DFT results

Within GGA-PBE, CsKNa2Au4 (Pmmm, #47) (m/n superlattice, m = 3, n = 3) is found to have an average volume per atom of 28.9 Å³/atom. InAlGaN3 (Pmm2, #25) (m/n superlattice, m = 1, n = 1) was studied in GGA-PBEsol, where its average electron effective mass equals 0.15 m_e. Within GGA-PBE, LaYH2O4 (Pm, #6) (m/n superlattice, m = 1, n = 1) is found to have a calculated band gap of 3.99 eV. ZrSnSe2S2 (Cmmm, #65) (m/n superlattice, m = 3, n = 3) was studied in SCAN, where its density of electronic states g(E) within roughly 0.4 eV on either side of the Fermi level equals 0.149 states/eV per atom. FeCo2CSn (P4/mmm) was studied in GGA-PBE, where its average volume per atom equals 11.4 Å³/atom. Within GGA-PBEsol, NbVW2Ge4Si4 (Pmmm, #47) (m/n superlattice, m = 1, n = 1) (remark: doubtful: it includes the strain energy of another functional's geometry) is found to have a ΔE_f of -0.31 eV/atom. rhodochrosite (MnCO3) was studied in CHGNet 0.3.0 (machine-learned potential) (remark: not the ground state), where its average volume per atom equals 10.8 Å³/atom. In the lab, it shows a volume of 10.29 Å³/atom (295 K, diffraction). Within GGA-PBEsol, AlGaPAs (R3m, #160) (m/n superlattice, m = 2, n = 2) is found to have a ΔE_f of -0.41 eV/atom. cubic antiperovskite Sr3GeO (Pm-3m) was studied in PBE+D3, where its average volume per atom equals 26.1 Å³/atom. Measurements on Sr3GeO (Pnma) find a volume of 25.73 Å³/atom (diffraction). Within SevenNet-l3i5+D3(BJ) (machine-learned potential), a free-standing 2D crystal of WS2 is found to have a ΔE_f of -0.87 eV/atom. A free-standing 2D crystal of NiSO (bilayer, one layer rotated by 180°, O directly above S) was studied in DFT-LDA, where its density of electronic states g(E) within roughly 0.2 eV on either side of the Fermi level equals 0.983 states/eV per atom, its spin polarization near the Fermi level equals -5.60 % and its maximum site-projected spin moment equals 0.469 Bohr magnetons. KLaHf2O6 (Pmm2) was studied in r²SCAN, where its calculated band gap equals 4.14 eV. LaScAg2O4 (P2/c, #13) (m/n superlattice, m = 2, n = 2) was studied in r²SCAN, where its average volume per atom equals 16.5 Å³/atom. FeWSi2 (Amm2, #38) was studied in GGA-PBEsol, where its mass per unit volume equals 9.444 g cm⁻³, its mean nearest-neighbour distance equals 2.393 Å, its lattice parameter a equals 3.883 Å, its length of lattice vector b equals 3.109 Å, its lattice constant c equals 8.618 Å and its average distance from Fe to its 7 nearest neighbors equals 2.481 Å. Within GGA-PBEsol, In2IBr (Amm2) (3 + 3 superlattice) is found to have an average volume per atom of 32.5 Å³/atom. BaPbHfSnO6 (P4mm, #99) (m/n superlattice, m = 1, n = 1) was studied in SevenNet-0 (machine-learned potential), where its ΔE_f equals -2.42 eV/atom.